First-principles data

crystal	symmetry	system	experiment	method	remark	result
MoKCs₂BrF₅	I4mm, #107	(001) in-plane biaxial strain of -3%	-	LDA	-	magnetic moment 0.3 μB/atom
MgBa₂TeO₆	Fm3̄m, #225	-	highest zone-centre phonon 724 cm⁻¹ (powder, Raman)	PBEsol	without LO-TO splitting	highest zone-center phonon 714 cm-1
AlB2-type calcium disilicide	-	external pressure of 10 GPa	-	mBEEF	-	density of states within about 0.2 eV of the Fermi level 0.406 states/eV per atom; mean Fermi velocity 6.791 10⁵ m/s
Sr₂CP₂BrI	Cm, #8	-	-	PBEsol	-	bulk modulus 25 GPa
Ga₃Ba₂Si	Amm2, #38	-	-	HSE06	-	density of states within about 0.4 eV of the Fermi level 0.454 states/eV per atom
Ru2NiAl3	P-3m1	at 2.5 GPa	-	WC+SOC	-	density of states within about 0.2 eV of the Fermi level 0.231 states/eV per atom
Al₂Fe₇	P3̄m1, #164	external pressure of 3 GPa	-	HSE06	-	density of states within about 0.2 eV of the Fermi level 0.304 states/eV per atom; spin polarisation near the Fermi level -14.91 %; largest spin moment on one atom 3.006 μB
α-stannous sulfide	-	(100) in-plane biaxial strain of +1%	-	r²SCAN	-	energy relative to the unstrained cell 1.067 meV/atom; mean in-plane stress, positive in tension 0.695 GPa
GeIBr₂	C2/m, #12	-	-	PET-OMat-S+D3(BJ) (machine-learned potential)	-	lowest optical phonon at the zone centre (negative if imaginary) 27.66 cm⁻¹
SnCd₃Se₄	I4̄2m, #121	ε_[100] = -2%, uniaxial	-	PBEsol	-	lowest optical phonon at the zone centre (negative if imaginary) 29.98 cm⁻¹
Ba4Se3SI4	C2	-	-	PET-OMat-S (machine-learned potential)	-	transverse speed of sound in a polycrystal 1.264 km/s; elastic Debye temperature 122.7 K
Sn₂YZn	P4/mmm, #123	-	-	r²SCAN+SOC	-	formation energy -0.4 eV/atom
ZnMgO₂	R3̄m, #166	-	Mg0.5Zn0.5O (alloy): band gap 4.5 eV (film)	MVS	-	calculated band gap 3.2 eV
AlIn₃P₄	I4̄2m, #121	-	AlIn3P4 (alloy, P63mc): band gap 2.05 eV (nanostructure, 300 K, cathodoluminescence)	r²SCAN+D4	-	calculated band gap 1.7 eV
germanium(IV) oxide (GeO₂)	I4₁/amd, #141	-	-	PBEsol	-	lowest optical phonon at the zone centre (negative if imaginary) 192.1 cm⁻¹
thortveitite-type scandium digermanate	-	(100) in-plane biaxial strain of -3%	-	r²SCAN	without LO-TO splitting	highest zone-center phonon 1036 cm-1
CaWO4	I41/a	at 12 GPa	-	r²SCAN	-	calculated smallest direct gap 4.549 eV
CuPd₃Mn₂	P4/mmm, #123	-	-	PBEsol	-	volume 14 Å³/atom
InB₃As₂Sb₂	R3m, #160	-	-	PBEsol	-	density of states within about 0.2 eV of the Fermi level 0.132 states/eV per atom
LaAuSn	P63mc	-	a = 4.738, c = 7.863 Å (LiGaGe-type hexagonal, single crystal, 296 K, single-crystal XRD)	r²SCAN	-	lattice constant a 4.761 Å; lattice constant c 8.065 Å; density 9.538 g/cm³; mean distance to the nearest neighbour 2.940 Å; shortest distance from Sn to its first shell of neighbours 2.810 Å; longest distance from Sn to its first shell of neighbours 2.810 Å
wurtzite ZnO	P63mc	+2% uniaxial strain along [11-20]	unstrained ZnO (P63mc): band gap 3.37 eV (300 K)	PBEsol	-	calculated smallest direct gap 0.677 eV
ZnSrBaP₂	Cmc2₁, #36	-	-	PBE0	-	calculated smallest direct gap 2.119 eV; shear modulus (Hill average) 28.02 GPa; Young's modulus (Hill average) 69.96 GPa; Poisson's ratio (Hill average) 0.249; longitudinal speed of sound in a polycrystal 4.387 km/s; transverse speed of sound in a polycrystal 2.538 km/s
CuZrY	P4/nmm, #129	-	-	r²SCAN	-	formation energy -0.1 eV/atom
SrTeO4	P2/c	-	SrTeO4 (Pbcn): volume 15.40 Å³/atom (295 K, diffraction)	PBEsol	-	volume 15 Å³/atom
carborundum (SiC)	Cmmm, #65	external pressure of 6 GPa	SiC (3-layer polytype, F-43m) at ambient pressure: highest zone-centre phonon 795 cm⁻¹ (Raman)	PBEsol+D3(BJ)	doubtful: the k-mesh, or the interpolation on it, may be too coarse; without LO-TO splitting	highest zone-center phonon 1462 cm-1
Ge2STeSe2	Cm	-	-	LDA	-	volume 28 Å³/atom
Ga₂AgTa	P4/mmm, #123	-	-	r²SCAN	-	volume 16 Å³/atom
As₄SeS₃Cl₄	Cm, #8	-	-	rSCAN	doubtful: it includes the strain energy of another functional's geometry	formation energy -0.4 eV/atom
HfAg5	P4/mmm	-	-	HSE06	-	volume 18 Å³/atom
Al₄Mn	Im3̄m, #229	-	-	PBEsol	-	magnetic moment 0.0 μB/atom
Ir₃Cr	Pm3̄m, #221	-	-	LDA	-	density of states within about 0.4 eV of the Fermi level 0.832 states/eV per atom; spin polarisation near the Fermi level 31.68 %; largest spin moment on one atom 1.400 μB
scheelite lutetium orthoniobate	-	-	-	PBEsol	-	calculated band gap 3.7 eV